1. orthorhombic YGaN$_{2}$ (Pmc2$_{1}$, orthorhombic): HSE06 calculated energy band gap 2.4 eV
2. trigonal Bi$_{4}$MgTe$_{7}$ (P$\bar{3}$m1, trigonal): G0W0 with spin-orbit coupling calculated energy band gap 0.3 eV
3. chalcopyrite CuAlTe$_{2}$, temperature: 300: PBEsol phonon contribution to the thermal conductivity along c at room temperature (Peierls–Boltzmann equation, GGA-PBEsol) 11.61 W/(m·K); vs measured: thermal conductivity = 0.032 W/(cm K) (chalcopyrite)
4. tetragonal MgHfN$_{2}$ (I4$_{1}$/amd, tetragonal): r2SCAN largest principal effective mass of holes 0.72 mₑ, VB1–VB2 splitting at the VBM 0.00 eV, minimum VB1–VB2 splitting over states near the VBM 0.00 eV, energy separation between the VBM and the opposite-spin valence band edge 0.00 eV
5. tetragonal Ti$_{4}$CO (I4$_{1}$md, tetragonal): r2SCAN r2SCAN logarithmically averaged phonon energy ħω_log 32.0 meV, twice the first moment of the Eliashberg function α²F(ω) in r2SCAN 428 meV²
6. Cu2Ga2Se3S (C2): r2SCAN modulus of elasticity in shear 34 GPa, modulus of elasticity 88 GPa
7. hexagonal OsAl$_{3}$ (P6$_{3}$/mmc, hexagonal): r2SCAN net magnetic moment μ 0.0 μB per atom
8. Cu2SiTe2Se (Cmc21): r2SCAN+rVV10 calculated energy band gap 0.5 eV
9. monoclinic Sb$_{2}$TeS$_{2}$ (C2/m, monoclinic): AMSET without the carriers' screening of phonons (r2SCAN's bands fitted to HSE06's, with spin-orbit coupling) 1/τ$_{POP}$ (electrons, pure crystal, 600 K) 202.7 per ps, (S²σ)_max along the best-performing axis (n-type, T = 600 K, AMSET) 11.6 μW/(cm K²)
10. B2 PdAl (Pm$\bar{3}$m, cubic): phonons alone in r2SCAN, at 300 K electron mean free path λ at room temperature (r2SCAN, with any SOC correction) 14.2 nm, r2SCAN electron-phonon resistivity at room temperature, SOC-corrected where applicable 7.45 micro-ohm cm
11. tetragonal FeCo$_{5}$Ga$_{2}$ (P4/mmm, tetragonal): r2SCAN ΔH$_{f}$ -0.2 eV/atom
12. Y4MgCo (F-43m): r2SCAN, from the Fermi surface average plasma frequency ω$_{p}$ 0.84 eV
13. orthorhombic CuGaTeSe (I2$_{1}$2$_{1}$2$_{1}$, orthorhombic), temperature: 300: r2SCAN lattice thermal conductivity κ$_{L}$ in the c direction at room temperature from the phonon BTE with the r2SCAN functional 7.00 W/(m·K)
14. Dy2O3 (P-3m1): PBE0 ion-clamped dielectric constant 3.95, lowest optical phonon frequency at Γ 107 cm^-1, highest zone-centre vibrational frequency including the LO shift 637 cm^-1; vs measured: Dy2O3 (phase not stated): electronic permittivity = 3.42 (optical-region permittivity, evaporated thin film, amorphous or polycrystalline)
15. MgCu2-type HfMo$_{2}$, (100)-oriented surface: r2SCAN workfunction 3.8 eV
16. Zn2Ge3O8 (P4332): r2SCANh (remark: without LO-TO splitting) ω$_{max}$(Γ) 790 cm^-1
17. rhombohedral BiSb (R3m, rhombohedral): HSE06 with spin-orbit coupling HSE06+SOC band gap 0.00 eV, topological bandgap E$_{g}$,topo (HSE06) 0.00 eV
18. double perovskite Sr2MgUO6: r2SCAN BTE-calculated LTC along the a axis at room temperature using r2SCAN 3.36 W/(m·K), b-axis lattice thermal conductivity at room temperature from the Boltzmann transport equation with r2SCAN 3.20 W/(m·K), lattice thermal conductivity κ$_{L}$ in the c direction at room temperature from the phonon BTE with the r2SCAN functional 3.44 W/(m·K), phonon mean free path at which the normalized cumulative κ$_{L}$ reaches 0.5 (BTE with r2SCAN, T = 300 K) 24.9 nm, mean κ$_{lat}$ at room temperature with no phonon–isotope scattering (r2SCAN phonon BTE) 3.40 W/(m·K), Γ$_{4ph}$/Γ$_{total}$ of heat-carrying phonons at room temperature (r2SCAN, BTE) 6.9 %
19. orthorhombic LuPdGa$_{2}$ (Cmcm, orthorhombic), (021)-oriented surface: r2SCAN+rVV10 workfunction 3.8 eV
20. trigonal RuIr$_{2}$ (P$\bar{3}$m1, trigonal), (0001)-oriented surface: r2SCAN workfunction 5.3 eV
21. orthorhombic Rb$_{2}$SnO$_{3}$ (Cmcm, orthorhombic): HSEsol ΔH$_{f}$ -1.6 eV/atom
22. orthorhombic GaAlAsP (I2$_{1}$2$_{1}$2$_{1}$, orthorhombic), temperature: 300: HSE06 lattice thermal cond. κ$_{latt}$ ∥ c (T = 300 K, HSE06, Boltzmann eq.) 29.78 W/(m·K)
23. Na3Sr3Cd (Imm2): r2SCAN net magnetic moment μ 0.0 μB per atom
24. rhombohedral Pd$_{3}$Se$_{2}$ (R32, rhombohedral): r2SCAN, from the Fermi surface average plasma frequency ω$_{p}$ 3.42 eV
25. orthorhombic Ba$_{2}$Lu$_{2}$O$_{5}$ (Ima2, orthorhombic): r2SCAN BTE-calculated LTC along the a axis at room temperature using r2SCAN 2.46 W/(m·K), b-axis lattice thermal conductivity at room temperature from the Boltzmann transport equation with r2SCAN 2.56 W/(m·K), lattice thermal conductivity κ$_{L}$ in the c direction at room temperature from the phonon BTE with the r2SCAN functional 2.68 W/(m·K), phonon mean free path at which the normalized cumulative κ$_{L}$ reaches 0.5 (BTE with r2SCAN, T = 300 K) 47.3 nm, mean κ$_{lat}$ at room temperature with no phonon–isotope scattering (r2SCAN phonon BTE) 2.57 W/(m·K), Γ$_{4ph}$/Γ$_{total}$ of heat-carrying phonons at room temperature (r2SCAN, BTE) 8.7 %
26. tetragonal TiOF (P4/mmm, tetragonal): LDA bulk modulus K 224 GPa
27. dolomite-type SrSn(BO3)2 (R-3): HSE06 calculated energy band gap 5.8 eV
28. monoclinic Rb$_{2}$GeSe$_{3}$ (C2/m, monoclinic): r2SCAN+rVV10 crystallographic density D$_{x}$ 3.96 g/cm3, formation energy with respect to competing phases -24 meV/atom, atomisation energy per atom 3.33 eV/atom
29. In3GaO6 (R3): r2SCAN+rVV10 with independent particles and HSE06's gap Abbe number (ν$_{d}$) 24.6, spread in the absorption edge across light polarizations 0.12 eV, independent-particle electronic dielectric constant 4.01, photovoltaic efficiency limit for an absorber thickness of 500 nm 1.7 %, abs. coeff. (589 nm) 0.00 per μm
30. tetragonal HfTi$_{4}$Bi$_{4}$ (I4/m, tetragonal): PBEsol ΔH$_{f}$ -0.2 eV/atom
31. half-Heusler ZrNiSn (F-43m): HSE06 atomic volume 19 Å³/atom; vs measured: volume = 19.04 Å³/atom (diffraction)
32. orthorhombic Bi$_{2}$Ga$_{2}$Al$_{2}$O$_{9}$ (Pbam, orthorhombic): r2SCAN+U net magnetic moment μ 0.0 μB per atom